Simulation summary

crystal & symmetry & case & functional & result & expt. \\
\hline
cesium tin fluoride & Pnma & - & PET-MAD-S 1.6 (machine-learned potential) & volume 22.0 Å³ per atom & CsSnF3 (P21/c): volume 22.72 Å³/atom (296 K, diffraction) \\
NbTi$_3$O$_8$ & Pmm2 & neutral vacant Ti site (site 3 of 3), calculated in a cell of 24 atoms & vdW-DF3-opt2 & density of states within about 0.4 eV of the Fermi level 0.393 states/eV per atom & - \\